DFT-LDA predicts that Hf2SnV2Se10 in P-3m1 has an enthalpy of formation of -0.81 eV per atom.
MS0 gives SrCu2GeSe4 in P3_221 (remark: doubtful: the cell isn't fully relaxed) an enthalpy of formation of -0.71 eV per atom.
PBEsol+DMFT predicts that V4N in Pm-3m (on the lattice of Mn4N) has a largest local d moment surviving at long times in the paramagnet of 0.259 μ_B, a largest unscreened (instantaneous) d-shell local moment of 1.899 μ_B and a mass enhancement m*/m of 1.286.
r2SCAN-L predicts that V3GeO8 in Immm has a net magnetic moment μ of 0.25 Bohr magnetons per atom.
DFT (PBEsol) predicts that Hf2Cu2PbSiAs2 in P-4m2 (in the Hf2Cu2GeSiAs2 lattice) has a DOS within ~0.2 eV of E_F of 0.132 states/eV per atom, a Voigt–Reuss–Hill shear modulus of 88.08 GPa, a VRH-averaged elastic modulus E of 226.1 GPa, a second-order elastic constant C11 of 299.6 GPa, a second-order elastic constant C12 of 148.3 GPa and a second-order elastic constant C13 of 117.3 GPa.
In the lab, CoSe2 (Pa-3) at ambient pressure shows a volume of 16.76 Å³/atom (diffraction). HSE06 hybrid DFT predicts that cobalt diselenide in C2/m (at 6 GPa) has a mean atomic volume of 16.0 Å^3/atom.
DFT-LDA predicts that MgPb5Se6 in R32 has an enthalpy of formation of -0.49 eV per atom.
HSE06 hybrid DFT predicts that Li3LuAs2 in P-3m1 has a min. optical phonon freq. at Γ (imag. as negative) of 110.0 cm-1.
HSE06+BSE predicts that SrInAlF6 in P312 has an electron–hole binding energy of the lowest direct excitonic state of 1.200 eV, a lowest bright exciton energy of 3.961 eV and a 589 nm refractive index with excitonic contributions included of 1.751.
Measurements on S (native sulfur, Fddd) at ambient pressure find a band gap of 2.6 eV (approximate). DFT-LDA gives sulfur in Pm-3m (at 1.5 GPa) a calculated band gap of 0.00 eV.
MN15 predicts that C12H14Cl4N4O2Pt in P-1 (at 6 GPa) has a calculated band gap of 4.53 eV.
In the lab, Ar (solid, Fm-3m) at ambient pressure shows an exciton binding energy of 2.1 eV (single crystal, n=1 Frenkel exciton) and a refractive index of 1.29 (20 K). HSE06+BSE gives argon in Im-3m (at 2 GPa) an electron–hole binding energy of the lowest direct excitonic state of 1.833 eV, a lowest bright exciton energy of 8.738 eV and a 589 nm refractive index with excitonic contributions included of 1.502.